Computed values

crystal & symmetry & system & theory & result & experiment \\
\hline
GeSSe & P3m1 & uniaxially strained by +2% along [11-20] & PBE+D3(BJ) & a-axis lattice constant 3.497 Å; unit-cell edge length c 11.68 Å; theoretical density 4.862 g/cm3; mean nearest-neighbor separation 2.482 Å; shortest S nearest-neighbour distance 2.423 Å; longest center-to-vertex distance in the S coordination polyhedron 2.468 Å & unstrained GeSSe (α): density 4 g/cm³ \\
Sn3GeO4 & C2/m & -1.5% uniaxial strain along [001] & rev-vdW-DF2 & a-axis lattice constant 5.402 Å; b lattice parameter 5.389 Å; unit-cell edge length c 18.66 Å; theoretical density 6.023 g/cm3; mean nearest-neighbor separation 2.136 Å; shortest Ge nearest-neighbour distance 1.975 Å & - \\
delta-Ni$_{2}$Si & - & uniaxially strained by +3% along [100] & DFT-PBEsol & a-axis lattice constant 5.053 Å; b lattice parameter 3.668 Å; unit-cell edge length c 6.950 Å; theoretical density 7.500 g/cm3; mean nearest-neighbor separation 2.291 Å; shortest Ni nearest-neighbour distance 2.271 Å & Ni2Si (Pnma): a = 5.001, b = 3.727, c = 7.054 Å (powder, Guinier X-ray diffraction, on the paper's own axes); unstrained Ni2Si (Pnma): density 7.21 g/cm³ (290 K) \\
ordered Hf$_{0.5}$Zr$_{0.5}$Mo$_{2}$N$_{3}$ & P312 & -0.5% biaxial strain parallel to (0001) & DFT-r2SCAN & a-axis lattice constant 5.034 Å; unit-cell edge length c 5.766 Å; theoretical density 9.681 g/cm3; mean nearest-neighbor separation 2.193 Å; shortest Zr nearest-neighbour distance 2.252 Å; longest center-to-vertex distance in the Zr coordination polyhedron 2.252 Å & - \\
Ge3Hf3N8 & P-6 & -1% biaxial strain in the (0001) plane & DFT-r2SCAN & a-axis lattice constant 8.426 Å; unit-cell edge length c 3.274 Å; theoretical density 7.138 g/cm3; mean nearest-neighbor separation 1.896 Å; shortest Ge nearest-neighbour distance 1.831 Å; longest center-to-vertex distance in the Ge coordination polyhedron 1.908 Å & - \\
cubic Rb$_{2}$S & - & at 6 GPa & DFT-PBE & a-axis lattice constant 7.259 Å; theoretical density 3.526 g/cm3; mean nearest-neighbor separation 3.143 Å; shortest S nearest-neighbour distance 3.143 Å; longest center-to-vertex distance in the S coordination polyhedron 3.143 Å; change in cell volume -20.49 % & Rb2S (C1, Fm-3m) at ambient pressure: density 2.912 g/cm³; Rb2S (Fm-3m) at ambient pressure: a = 7.65 Å \\
SnZnSeTe & Pm & -3% biaxial strain in the (001) plane & DFT-r2SCAN & a-axis lattice constant 4.384 Å; b lattice parameter 4.103 Å; unit-cell edge length c 6.490 Å; theoretical density 5.626 g/cm3; mean nearest-neighbor separation 2.536 Å; shortest Zn nearest-neighbour distance 2.391 Å & - \\
WRuO$_{4}$ & Cmmm & - & DFT-PBE & a-axis lattice constant 6.817 Å; b lattice parameter 6.909 Å; unit-cell edge length c 2.830 Å; theoretical density 8.692 g/cm3; mean nearest-neighbor separation 1.977 Å; shortest O nearest-neighbour distance 1.939 Å & - \\
ZrTiAs2Br2 & - & sheet & DFT-PBE & a-axis lattice constant 3.592 Å; b lattice parameter 6.444 Å; mean nearest-neighbor separation 2.597 Å; distance between the outermost atomic planes 3.376 Å & - \\
GeSiO4 & Pmn21 & +0.8% biaxial strain in the (001) plane & DFT-PBEsol & a-axis lattice constant 2.805 Å; b lattice parameter 8.726 Å; unit-cell edge length c 4.269 Å; theoretical density 5.236 g/cm3; mean nearest-neighbor separation 1.819 Å; shortest Ge nearest-neighbour distance 1.853 Å & - \\
ordered RuGe$_{0.75}$Si$_{0.25}$ & R3 & - & DFT-r2SCAN & a-axis lattice constant 6.849 Å; unit-cell edge length c 8.278 Å; theoretical density 9.632 g/cm3; mean nearest-neighbor separation 2.425 Å & - \\
Al$_{2}$O$_{3}$ & R3m & uniaxially strained by +1.6% along [0001] & DFT-PBE & a-axis lattice constant 3.028 Å; unit-cell edge length c 17.78 Å; theoretical density 3.599 g/cm3; mean nearest-neighbor separation 1.887 Å; shortest Al nearest-neighbour distance 1.748 Å; longest center-to-vertex distance in the Al coordination polyhedron 2.022 Å & unstrained Al2O3 (phase not stated): density 3.97 g/cm³ (fibre) \\
AlCu & P-6m2 & - & DFT (LDA) & a-axis lattice constant 2.731 Å; unit-cell edge length c 3.989 Å; theoretical density 5.835 g/cm3; mean nearest-neighbor separation 2.542 Å; shortest Al nearest-neighbour distance 2.542 Å; longest center-to-vertex distance in the Al coordination polyhedron 2.731 Å & AlCu (body-centered orthorhombic): density 5.13 g/cm³ \\
Ga6Al2P7As & P3m1 & - & DFT-r2SCAN & a-axis lattice constant 3.864 Å; unit-cell edge length c 25.48 Å; theoretical density 3.851 g/cm3; mean nearest-neighbor separation 2.369 Å; shortest P nearest-neighbour distance 2.365 Å; longest center-to-vertex distance in the P coordination polyhedron 2.376 Å & - \\
ordered Hf$_{0.5}$Zr$_{0.25}$Ti$_{0.25}$N & Cmmm & at 8 GPa & DFT-PBEsol & a-axis lattice constant 6.225 Å; b lattice parameter 8.806 Å; unit-cell edge length c 3.119 Å; theoretical density 10.72 g/cm3; mean nearest-neighbor separation 2.176 Å; shortest N nearest-neighbour distance 2.148 Å & - \\
TiZr$_{2}$Al & R-3m & uniaxially strained by +0.8% along [11-20] & DFT-PBE & a-axis lattice constant 4.830 Å; unit-cell edge length c 11.78 Å; theoretical density 5.354 g/cm3; mean nearest-neighbor separation 2.939 Å; shortest Al nearest-neighbour distance 2.954 Å; longest center-to-vertex distance in the Al coordination polyhedron 2.964 Å & - \\
SiGe & Cm & - & DFT-PBE & a-axis lattice constant 13.13 Å; b lattice parameter 3.961 Å; unit-cell edge length c 9.695 Å; theoretical density 3.810 g/cm3; mean nearest-neighbor separation 2.400 Å; ∠(a, c) of the conventional cell 119.5 ° & - \\
ZrPtS$_{4}$ & C2/m & - & r2SCAN+rVV10 & a-axis lattice constant 12.87 Å; b lattice parameter 3.604 Å; unit-cell edge length c 5.950 Å; theoretical density 5.445 g/cm3; mean nearest-neighbor separation 2.447 Å; ∠(a, c) of the conventional cell 113.6 ° & - \\
ordered Sc$_{0.8}$In$_{0.2}$N & I4/mmm & - & DFT-PBE & a-axis lattice constant 3.214 Å; unit-cell edge length c 22.87 Å; theoretical density 5.126 g/cm3; mean nearest-neighbor separation 2.239 Å & - \\
TiTaAl$_{2}$ & C2/m & - & DFT-r2SCAN & a-axis lattice constant 11.91 Å; b lattice parameter 3.996 Å; unit-cell edge length c 9.103 Å; theoretical density 7.227 g/cm3; mean nearest-neighbor separation 2.810 Å; ∠(a, c) of the conventional cell 115.9 ° & - \\
La$_{2}$Zn$_{17}$ & R-3m & uniaxially strained by +0.75% along [1-100] & DFT-PBE & a-axis lattice constant 9.178 Å; unit-cell edge length c 13.32 Å; theoretical density 7.157 g/cm3; mean nearest-neighbor separation 2.670 Å; shortest La nearest-neighbour distance 3.175 Å; longest center-to-vertex distance in the La coordination polyhedron 3.504 Å & unstrained La2Zn17 (R-3m): a = 9.132, c = 13.334 Å (diffraction) \\
ordered GaSe$_{0.5}$S$_{0.5}$ & P3m1 & uniaxially strained by +3% along [1-100] & PBE+D3(BJ) & a-axis lattice constant 3.771 Å; unit-cell edge length c 31.08 Å; theoretical density 4.428 g/cm3; mean nearest-neighbor separation 2.422 Å; shortest Se nearest-neighbour distance 2.465 Å; longest center-to-vertex distance in the Se coordination polyhedron 2.483 Å & - \\
NiVTe$_{4}$ & P2$_{1}$/m & uniaxially strained by +1.2% along [010] & DFT-PBEsol & a-axis lattice constant 6.108 Å; b lattice parameter 3.626 Å; unit-cell edge length c 12.93 Å; theoretical density 7.199 g/cm3; mean nearest-neighbor separation 2.563 Å; shortest Te nearest-neighbour distance 2.532 Å & - \\
ordered Sn$_{0.5}$GeSi$_{1.5}$N$_{4}$ & Pm & +1.2% biaxial strain parallel to (001) & DFT-PBEsol & a-axis lattice constant 7.987 Å; b lattice parameter 3.084 Å; unit-cell edge length c 7.955 Å; theoretical density 4.507 g/cm3; mean nearest-neighbor separation 1.787 Å; shortest Si nearest-neighbour distance 1.742 Å & - \\